Calculated properties

Compound  Symmetry  System  Functional  Remark  Result  lab value
H8N2ClF  F-43m, cubic  -  DFT-r2SCAN  -  volume 7.7 Å³ per atom  -
Ca2HfNb3Ir4  C222, orthorhombic  at 2 GPa  MGGAC  -  density of states within about 0.2 eV of the Fermi level 0.363 states/eV per atom  -
Bi2InS4I  C2/m, monoclinic  -  r²SCAN50  -  calculated smallest direct gap 4.344 eV  -
Pb5HgS6  C2/m, monoclinic  ε_biax = -0.8% in the (001) plane  DFT-HSE06  -  calculated band gap 1.09 eV  -
hafnium triselenide (HfSe3)  Cmcm, orthorhombic  -  HSE03  -  calculated smallest direct gap 1.037 eV  -
Sr2Bi2O2Se3  C2/m  -3% biaxial strain in the (001) plane  DFT-r2SCAN  -  hole mass (harmonic mean over directions) 0.406 m_e; energy relative to the unstrained cell 15.01 meV/atom; mean in-plane stress, positive in tension -3.292 GPa  -
α-carbon monoxide  -  -  GAM  -  onset of strong absorption (10 per μm) 6.023 eV; reflectance at 589 nm 2.962 %; refractive index at 589 nm 1.416; extinction coefficient at 589 nm 0.000; refractive index at 193 nm 1.609; extinction coefficient at 193 nm 0.447  CO (P213): refractive index 1.3 (film, at 632.8 nm, 20 K, laser interferometry)
MnFeAu4Pd3  P1  -  DFT-HSE06  -  calculated band gap 0.00 eV  -
Ba3Mg3In2Ga  P-62m, hexagonal  ε_biax = +2% in the (11-20) plane  DFT-r2SCAN  -  density of states within about 0.2 eV of the Fermi level 0.858 states/eV per atom; energy relative to the unstrained cell 3.265 meV/atom; mean in-plane stress, positive in tension 0.842 GPa  -
MnFeSn2  P4/mmm, tetragonal  -  WC  not the ground state  density of states within about 0.2 eV of the Fermi level 1.125 states/eV per atom; mean Fermi velocity 2.623 10⁵ m/s; spin polarisation near the Fermi level -39.17 %; largest spin moment on one atom 2.375 μB  -
KBe2BO3F2  R32, rhombohedral  -  DFT-r2SCAN  -  mean electron effective mass 0.58 electron masses  -
ReFeRhGe  F-43m, cubic  -  mBEEF  doubtful  formation energy 0.16 eV per atom  -
Ti2CoNi2Si4  P-3m1, trigonal  -  DFT-PBEsol  -  bulk modulus 168 GPa  -
Mg3Ni20B6  Fm-3m  -  DFT-PBE  -  net magnetic moment 0.00 μB per atom  -
Pt3NiS8  R-3m  +1.6% biaxial strain in the (10-10) plane  PBEsol+DMFT  -  largest lasting moment of a d shell in the paramagnet 0.041 μB; largest instantaneous moment of a d shell 1.107 μB  -
Mg2GdAg  I4/mmm, tetragonal  -  DFT-PBEsol  -  net magnetic moment 0.00 μB per atom  -